Ba₂CuF₆ [#64] was studied in GGA-PBEsol, where its calculated widest gap near the Fermi level equals 3.300 eV and its calculated gap between filled and empty levels equals 0.925 eV.
Within r2SCAN+D3(BJ)+SOC, zirconium at the niobium position (Zr_Nb) (site 2 of 2) in NbS₃-I (doped with 25% zirconium) is found to have a calculated widest gap near the Fermi level of 0.224 eV and a calculated gap between filled and empty levels of 0.000 eV. When undoped NbS3 (P-1) is measured, the band gap is 1.0 eV (photoconduction edge).
Sb substituting for Al in delafossite AgAlO2 [R-3m] (1 in 16) was studied in HSE, where its calculated widest gap near the Fermi level equals 2.099 eV and its calculated gap between filled and empty levels equals 0.000 eV. Measurements on undoped AgAlO2 (3-layer polytype, R-3m) find a band gap of 3.2 eV (powder, diffuse reflectance).
Within BEEF-vdW, neutral aluminum on the gallium site (Al_Ga) in In₂GaAl₂N₅ [#119] (supercell of 50 atoms) is found to have a calculated widest gap near the Fermi level of 1.109 eV and a calculated gap between filled and empty levels of 1.109 eV.
Within TASK, Cs₄In₂SeCl₉ [#8] (closely spaced impurity pair) is found to have a calculated widest gap near the Fermi level of 2.429 eV and a calculated gap between filled and empty levels of 2.429 eV.
A neutral Cu interstitial in Na3Ca2TaO6 [Fddd] (24-atom cell) was studied in r2SCAN+rVV10, where its calculated widest gap near the Fermi level equals 3.563 eV and its calculated gap between filled and empty levels equals 0.000 eV.
Within WC, Ti substituting for W in hexagonal WO3 [P6/mmm] (16.7% Ti) is found to have a calculated widest gap near the Fermi level of 0.545 eV and a calculated gap between filled and empty levels of 0.000 eV. Measurements on WO3 (hexagonal, P6/mmm) find a band gap of 2.74 eV (nanostructure, UV-vis diffuse reflectance).
MgAs₂ [#98] was studied in GGA-PBEsol, where its calculated widest gap near the Fermi level equals 0.726 eV and its calculated gap between filled and empty levels equals 0.726 eV.
Within PBEsol+D3(BJ), a freestanding sheet of Sn₃S₄Se₂ is found to have a calculated widest gap near the Fermi level of 1.018 eV and a calculated gap between filled and empty levels of 1.018 eV.
Neutral sulfur on the selenium site (S_Se) in Ag₂TeS₂Se [#9] (supercell of 48 atoms) was studied in HSE, where its calculated widest gap near the Fermi level equals 2.242 eV and its calculated gap between filled and empty levels equals 2.242 eV.
Within DFT-LDA, a neutral Al-on-Ga antisite (site 4 of 5) in Ga5AlP2As4 [Pmm2] (24-atom cell) is found to have a calculated widest gap near the Fermi level of 0.985 eV and a calculated gap between filled and empty levels of 0.985 eV.
A neutral V vacancy in CsVI3 [P63/mmc] (30-atom cell) was studied in SOGGA11-X (remark: not the ground state; doubtful), where its calculated widest gap near the Fermi level equals 4.016 eV and its calculated gap between filled and empty levels equals 4.016 eV.